Crystal & Symmetry & Case & Functional & Remark & Result & lab value \\
\hline
As2S5 & Fdd2, No. 43 & - & r2SCAN & - & calculated widest gap near the Fermi level 2.374 eV; calculated gap between filled and empty levels 2.374 eV & As2S5 (amorphous): optical gap = 2.2 eV (optical absorption edge) \\
Ba5Zn4Ga & P4/mmm & (101) surface, 11.7 Å film & vdW-DF3-opt2 & doubtful: it includes the strain energy of another functional's geometry & surface energy 0.69 J/m² & - \\
YBiV2O8 & I-4m2 & (100) surface, 3.6 Å film & r2SCAN & - & surface energy 0.57 J/m² & - \\
Sc3S2 & R-3c & (0001) surface, 5.8 Å film & r2SCAN+D3(BJ) & - & work function 4.28 eV & - \\
La2FeAlO6 & I4/m & (100) surface, 5.4 Å film & r2SCAN+rVV10 & not the ground state & ionization potential 4.84 eV & - \\
GaCu2RuSc4 & R-3m, No. 166 & substitutional Si on the Ga site (Si_Ga), 1 in 4 & r2SCAN & - & lattice constant a 4.588 Å; lattice constant c 22.61 Å; mean distance from the doped site to its 14 nearest neighbours 3.025 Å; change in volume per atom -0.385 % & - \\
Al3InAs3Sb & Amm2, No. 38 & neutral Al-on-As antisite defect (Al_As) (next to 3 Al and 1 In), 32-atom cell, from the pure elements & r2SCAN & - & defect formation energy 3.38 eV & - \\
chalcopyrite MgSiAs2 & - & - & HSE06 & - & calculated widest gap near the Fermi level 1.857 eV; calculated gap between filled and empty levels 1.857 eV & band gap = 1.83 eV \\
In6AuSr2 & P-3m1, No. 164 & substitutional Sn on the In site (Sn_In), 1 in 36 & r2SCAN & doubtful: the k-mesh, or the interpolation on it, may be too coarse & lattice constant a 6.683 Å; lattice constant c 6.304 Å; mean distance from the doped site to its 10 nearest neighbours 3.298 Å; change in volume per atom 0.174 % & - \\
Sn2SrTe3 & P-3m1, No. 164 & neutral O interstitial (O_i), 24-atom cell, from the pure elements & MS1 & doubtful: it includes the strain energy of another functional's geometry & defect formation energy -1.78 eV & - \\
Ga7As5Sb2 & Imm2, No. 44 & neutral Sb-on-As antisite defect (Sb_As) (site 3 of 3), 28-atom cell, from the pure elements & MS1 & doubtful: it includes the strain energy of another functional's geometry & defect formation energy 0.55 eV & - \\
Ti5Co6Cu & C2/m & - & HSE06 & - & density of states within about 0.4 eV of the Fermi level 0.425 states/eV per atom & - \\